First-principles data

Ga$_{4}$N$_{3}$P (space group P-6m2) by r2SCAN+D3(BJ) => volume per atom 17.7 Å³/atom
NbWAl$_{10}$ intermetallic (space group P312) by MACE-MPA-0 (machine-learned potential) => volume per atom 15.4 Å³/atom
HfBr2, sheet by WC => electron effective mass m* 0.39 mₑ
Al$_{5}$GaP$_{5}$As (space group Cm) by PET-OMat-S (machine-learned potential) => volume per atom 21.3 Å³/atom
Co4SnP (space group P-6m2) by SevenNet-0 (machine-learned potential) => formation energy from the elements -0.03 eV per atom
Sb$_{2}$Te$_{3}$, freestanding sheet, -1.5% biaxial strain in its plane by r2SCAN => E$_{vac}$ − E$_{CBM}$ 3.81 eV
ordered W$_{0.5}$Mo$_{0.5}$Te$_{2}$, freestanding sheet, +0.8% biaxial strain in its plane by HSE06@PBE => ionization potential 4.91 eV
Cd$_{3}$Sc$_{2}$O$_{6}$ (cadmium scandium oxide) (space group R3m) by LDA => formation energy from the elements -2.53 eV per atom
Nb$_{2}$WMoS$_{8}$ (niobium tungsten molybdenum sulfide) (space group P-6m2), +0.5% uniaxial strain along [11-20] by rev-vdW-DF2 => ⟨ε$_{⊥}$⟩ -0.085 %
ordered In$_{0.625}$Sc$_{0.375}$N (space group Cmm2), +1.5% biaxial strain in the (010) plane, other dimensions held by PBEsol => average nearest-neighbor distance 2.140 Å, shortest center-to-vertex distance in the N coordination polyhedron 2.108 Å, longest N bond length in the first coordination shell 2.198 Å
Hf$_{2}$Ta$_{3}$V$_{2}$C$_{7}$ (hafnium tantalum vanadium carbide) (space group R3m), +2.4% biaxial strain in the (0001) plane, other dimensions held by PBEsol => computed energy gap 0.00 eV
Sr$_{2}$HfTiO$_{6}$ (strontium hafnium titanium oxide) (space group I4/m), -1.5% biaxial strain in the (001) plane by PBEsol => volume per atom 12.4 Å³/atom
ordered Ga$_{0.5}$Al$_{0.5}$P (space group P3m1) by PET-OMat-S (machine-learned potential) => lowest zone-centre optic mode frequency (negative when imaginary) 87.54 1/cm
NbZrSrBaO$_{6}$ (space group F-43m), +0.8% biaxial strain in the (110) plane by RPBE => computed energy gap 0.00 eV
Li$_{2}$NbVF$_{6}$ (lithium niobium vanadium fluoride) (space group R3) by LDA (remark: doubtful) => volume per atom 9.8 Å³/atom
GaSb (gallium antimonide) by SevenNet-0 (machine-learned potential) (remark: without LO-TO splitting) => maximum zone-center phonon frequency (no LO-TO splitting) 182 1/cm; vs lab value: highest zone-centre phonon = 225.6 cm⁻¹ (zinc blende, Raman scattering)